First-principles data

At the HSE06+D3(BJ) level, TeSbI [P21/m] shows a volume per atom of 34.3 Å³ per atom. In the lab, TeSbI (C2/m) shows a volume of 34.63 Å³/atom (diffraction).

According to DFT-r2SCAN, HfGeSe4 [I41/a] has a volume per atom of 22.8 Å³ per atom.

At the MS-PBEl level, MoCu4Al [Cmmm] shows a volume per atom of 12.7 Å³ per atom.

According to DFT (LDA), AgMgZnGaS4 [I-4] has a volume per atom of 20.3 Å³ per atom.